Q: What does BEEF-vdW give for Sr₂AsCl [R3̄m] (remark: without LO-TO splitting)?
A: The highest-frequency Γ mode without LO–TO splitting is 163 1/cm.

Task: estimate the rVV10 result for SnMo3S5Te3 [P3m1] (remark: without LO-TO splitting).
Answer: highest-frequency Γ mode without LO–TO splitting 401 1/cm

Q: What does GGA-PBEsol give for CsLi2SbBr6 [R-3] (remark: without LO-TO splitting)?
A: The highest-frequency Γ mode without LO–TO splitting is 267 1/cm.

Q: What does HSE give for BaAg₃Si [R3m] (remark: without LO-TO splitting)?
A: The highest-frequency Γ mode without LO–TO splitting is 277 1/cm.

Task: estimate the PET-MAD-S 1.6+D3(BJ) (machine-learned potential) result for Ga7As6N [I-4m2] (remark: without LO-TO splitting).
Answer: highest-frequency Γ mode without LO–TO splitting 458 1/cm

Task: estimate the MACE-MPA-0 (machine-learned potential) result for Zr₄AgGa [I422] (remark: without LO-TO splitting).
Answer: highest-frequency Γ mode without LO–TO splitting 155 1/cm

Q: What does GGA-PBEsol give for Mn₂Mo [I4/mmm] (remark: without LO-TO splitting)?
A: The highest-frequency Γ mode without LO–TO splitting is 208 1/cm.

Task: estimate the vdW-DF2 result for BiGaO₂S [P4mm] (remark: without LO-TO splitting).
Answer: highest-frequency Γ mode without LO–TO splitting 455 1/cm

Task: estimate the r²SCAN result for MnPd₂Cu [Fm3̄m] (remark: without LO-TO splitting).
Answer: highest-frequency Γ mode without LO–TO splitting 219 1/cm

Q: What does HSE give for VGaF6 [R-3] (+2.25% biaxial strain in the (0001) plane) (remark: without LO-TO splitting)?
A: The highest-frequency Γ mode without LO–TO splitting is 672 1/cm.

Q: What does GGA-PBEsol give for NbWPd₂ [Pmmm] (remark: without LO-TO splitting)?
A: The highest-frequency Γ mode without LO–TO splitting is 222 1/cm.

Task: estimate the GGA-PBEsol result for V5Cu [Cmmm] (remark: without LO-TO splitting).
Answer: highest-frequency Γ mode without LO–TO splitting 295 1/cm

Task: estimate the CHGNet 0.3.0 (machine-learned potential) result for TiSe₂ [P2₁/c] (remark: without LO-TO splitting).
Answer: highest-frequency Γ mode without LO–TO splitting 236 1/cm

Q: What does HSE give for chalcopyrite CuBSe₂ (-4.5% biaxial strain in the (100) plane, other dimensions held) (remark: without LO-TO splitting)?
A: The highest-frequency Γ mode without LO–TO splitting is 679 1/cm.

Task: estimate the MACE-MPA-0 (machine-learned potential) result for Sc₂AgC [R3̄m] (remark: without LO-TO splitting).
Answer: highest-frequency Γ mode without LO–TO splitting 389 1/cm

Q: What does HSE12+SOC give for Cs2ZrCl6 [P-3m1] (+1.5% uniaxial strain along [1-100]) (remark: without LO-TO splitting)?
A: The highest-frequency Γ mode without LO–TO splitting is 323 1/cm.

Q: What does HSE give for Zr₂Co [I4/mmm] (on the lattice of Ti2Co) (remark: without LO-TO splitting)?
A: The highest-frequency Γ mode without LO–TO splitting is 303 1/cm.

Q: What does MACE-MPA-0 (machine-learned potential) give for WO₃ [P4̄2₁m] (-0.75% biaxial strain in the (001) plane) (remark: without LO-TO splitting)?
A: The highest-frequency Γ mode without LO–TO splitting is 997 1/cm.

Task: estimate the GGA-PBEsol result for YWN₃ [Pm] (remark: without LO-TO splitting).
Answer: highest-frequency Γ mode without LO–TO splitting 916 1/cm

Task: estimate the r²SCAN result for ordered Cd₀.₄Zn₀.₆O [I4̄m2] (remark: without LO-TO splitting).
Answer: highest-frequency Γ mode without LO–TO splitting 530 1/cm

Q: What does PET-OMat-S (machine-learned potential) give for Ru2CuAl3 [Cmmm] (remark: without LO-TO splitting)?
A: The highest-frequency Γ mode without LO–TO splitting is 381 1/cm.

Q: What does SevenNet-0 (machine-learned potential) give for Ni5Al2 [R-3m] (remark: without LO-TO splitting)?
A: The highest-frequency Γ mode without LO–TO splitting is 341 1/cm.

Task: estimate the SevenNet-0 (machine-learned potential) result for IrAsTe [Pmn2₁] (-2% biaxial strain in the (100) plane) (remark: without LO-TO splitting).
Answer: highest-frequency Γ mode without LO–TO splitting 215 1/cm

Task: estimate the HSE result for YGaOSe₂ [P4/nmm] (on the lattice of YInOSe2) (remark: without LO-TO splitting).
Answer: highest-frequency Γ mode without LO–TO splitting 484 1/cm

Q: What does HSE give for La5Ag [P4/mmm] (+1% biaxial strain in the (110) plane) (remark: without LO-TO splitting)?
A: The highest-frequency Γ mode without LO–TO splitting is 93 1/cm.

Task: estimate the GGA-PBEsol result for CuSnAs2 [I-42d] (remark: without LO-TO splitting).
Answer: highest-frequency Γ mode without LO–TO splitting 247 1/cm

Q: What does PET-OMat-S (machine-learned potential) give for ordered Sr₀.₅Ca₀.₅Ag [Amm2] (remark: without LO-TO splitting)?
A: The highest-frequency Γ mode without LO–TO splitting is 152 1/cm.

Q: What does GGA-PBEsol give for BaCu₂GeS₃Se [P1] (+2% biaxial strain in the (100) plane) (remark: without LO-TO splitting)?
A: The highest-frequency Γ mode without LO–TO splitting is 377 1/cm.

Task: estimate the HSE result for 4H-SiC (+1.5% shear strain between [0001] and [1-100]) (remark: without LO-TO splitting).
Answer: highest-frequency Γ mode without LO–TO splitting 943 1/cm
In experiments on unstrained SiC (3-layer polytype, F-43m), the highest zone-centre phonon is 795 cm⁻¹ (Raman).

Q: What does HSE give for Ca₂ZrSnN₄ [P2/m] (remark: without LO-TO splitting)?
A: The highest-frequency Γ mode without LO–TO splitting is 635 1/cm.

Q: What does r²SCAN give for Sr₃InO [Pm3̄m] (+1% biaxial strain in the (001) plane) (remark: without LO-TO splitting)?
A: The highest-frequency Γ mode without LO–TO splitting is 253 1/cm.

Q: What does GGA-PBEsol give for RhTaO₄ [I4₁md] (remark: without LO-TO splitting)?
A: The highest-frequency Γ mode without LO–TO splitting is 827 1/cm.